First-principles data

1. calcite-type MnCO3, -1.5% equibiaxial strain in (10-10): LDA+U calculated Eg 3.40 eV
2. Ti3MoSi8 (Amm2, No. 38): SCAN (remark: doubtful: it includes the strain energy of another functional's geometry) E_form -0.41 eV per atom
3. cubic perovskite BaZrO3: DFT (LDA) minimum optical phonon frequency ω_min at the Γ point (imaginary modes negative) 101.2 cm-1
4. TaW3Si3Ge (Pmm2, No. 25): LAK calculated Eg 0.00 eV
5. ordered InSe0.5S0.5, 2D form, biaxial in-plane strain ε = +1.2%: DFT-PBEsol calculated Eg 1.58 eV
6. CuO2 (Cmcm, No. 63): r²SCAN+D3(BJ) lattice parameter a 2.945 angstrom, lattice constant b 9.830 angstrom, unit-cell parameter c 3.761 angstrom, density 5.829 g/cc, ⟨dNN⟩ 1.944 angstrom, minimum first-shell distance around Cu 1.941 angstrom
7. TaWSSe3 (Pm, No. 6), ε_[100] = +1.5%, uniaxial: r²SCAN+D3(BJ) lattice parameter a 5.887 angstrom, lattice constant b 3.329 angstrom, unit-cell parameter c 12.82 angstrom, density 8.380 g/cc, ⟨dNN⟩ 2.498 angstrom, minimum first-shell distance around W 2.428 angstrom
8. Ga6AlP2As5 (R3m, No. 160), ε_[0001] = -2%, uniaxial: GFN1-xTB (tight binding) volume 23.0 Å3/atom
9. wurtzite GaN (P63mc, No. 186), constrained to the AlN lattice: DFT-r2SCAN minimum optical phonon frequency ω_min at the Γ point (imaginary modes negative) 137.3 cm-1, average electronic part of the relative permittivity 5.088, static refractive index n(0) averaged over directions 2.256, refractive index difference ne − no 0.018; vs experiment: unstrained GaN (wurtzite, P63mc): electronic permittivity 5.35 (high-frequency), refractive index 2.3 (300 K)
10. HfRuSi (F-43m, No. 216): DFT-PBEsol minimum optical phonon frequency ω_min at the Γ point (imaginary modes negative) 159.0 cm-1
11. Si3As4 (P63/m): DFT-PBE bulk modulus B0 52 GPa
12. α-GeSe (Pnma, No. 62): DFT (LDA) (remark: doubtful: it relaxed to a cell whose proportions differ from the given one's by over 8%) calculated minimum vertical band gap 0.654 eV; vs experiment: smallest direct gap 1.15 eV (single crystal, room-temperature absorption)